DFT results

Task: estimate the PET-OMat-S (machine-learned potential) result for Na3BrI2 [Cm] (Cm order with 50% unlike pairs).
Answer: energy relative to the Imm2 order 1.677 meV/atom

Task: estimate the HSE12 result for HfV2SSe5 [P3m1] (same cell size and shape as HfZr2SSe5).
Answer: computed band gap 0.00 eV

Q: What does HSE give for 21H-silicon carbide (-1% (0001) biaxial strain)?
A: The volume is 10.1 Å³ per atom.
Experiment gives unstrained SiC (24-layer polytype, R3m) a volume of 10.37 Å³/atom (diffraction).

Q: What does r²SCAN give for VTi2Si3C6 [P3m1] (-1% uniaxial strain along [11-20])?
A: The density of states within about 0.4 eV of the Fermi level is 0.273 states/eV per atom, the energy relative to the unstrained cell is 1.204 meV/atom and the uniaxial stress, positive in tension is -3.277 GPa.

Task: estimate the GGA-PBEsol result for Hg5Mg2S7 [R-3m] (remark: doubtful).
Answer: density of states within about 0.4 eV of the Fermi level 0.307 states/eV per atom

Q: What does MACE-MPA-0 (machine-learned potential) give for Zn2V3MnO8 [R-3m] (+0.75% (0001) biaxial strain)?
A: The volume is 11.3 Å³ per atom.

Q: What does MACE-MPA-0 (machine-learned potential) give for Pb2ScBiSn2O9 [Cmmm] (remark: without LO-TO splitting)?
A: The top optical phonon is 735 cm⁻¹.

Task: estimate the GGA-PBEsol result for Al7N2P2As3 [Cm].
Answer: energy of formation -0.56 eV per atom